DFT results

Compound, Symmetry, Case, Functional, Remark, Result, experiment
ordered Sn0.25Ge0.75Te, Pm, biaxially strained by -2% in the (001) plane, rev-vdW-DF2, -, "energy relative to the unstrained cell 6.012 meV/atom; mean in-plane stress, positive in tension -1.627 GPa", -
CSi3O8, P3m1, -, DFT (r2SCAN), doubtful, hole mass (harmonic mean over directions) 1.341 m_e, -
molybdenum monoboride, I4_1/amd, biaxially strained by -2.4% in the (110) plane, DFT (LDA), -, theoretical band gap 0.00 eV, "unstrained MoB (α, I41/amd): band gap = 0 eV (metallic, no gap)"
HfSi3C2Ge2, P3m1, at 8 GPa, PW91, -, density of states within about 0.2 eV of the Fermi level 0.253 states/eV per atom, -
InHf3N4, Pm-3m, -, PET-OMat-S (machine-learned potential), -, volume 12.1 Å³/atom, -
VTl5O5, C2/m, -, PBE+U, -, volume 19.8 Å³/atom, -
2H-molybdenum(IV) telluride, -, +2% [11-20] uniaxial strain, rev-vdW-DF2, without LO-TO splitting, highest zone-center phonon frequency 283 cm-1, unstrained MoTe2 (P63/mmc): highest zone-centre phonon = 290 cm⁻¹ (micro-Raman)
ordered NbW0.5Mo0.5Se4, Imm2, biaxially strained by -1.5% in the (010) plane, PBE+D3(BJ), -, longest distance from Nb to its first shell of neighbours 2.572 Å; strain normal to the (010) plane 0.574 %, -
In2B3N3P2, Cm, -, DFT-PBE, -, hole mass (harmonic mean over directions) 0.662 m_e, -
AlBiO3, R3m, -, DFT-PBE, -, mean electron effective mass 0.32 m_e, -
Co4Ni5V, P4/mmm, -, PET-OMat-S (machine-learned potential), -, formation energy 0.08 eV/atom, -
YLuO3, P-3m1, +0.5% biaxial strain in the (0001) plane, DFT-PBEsol, -, volume 12.8 Å³/atom, -
VRe3P4, Pmm2, -, DFT (LDA), doubtful: it includes the strain energy of another functional's geometry, formation energy -0.44 eV/atom, -
SnGe2Te3, P4/mmm, at 8 GPa, DFT-PBE, -, volume 25.8 Å³/atom, -
TaNbO5, P21/m, at 8 GPa, DFT-PBEsol, -, theoretical band gap 2.13 eV, -
Au7Pd, Cmmm, -1% [100] uniaxial strain, EAM (force field), -, volume 16.7 Å³/atom, -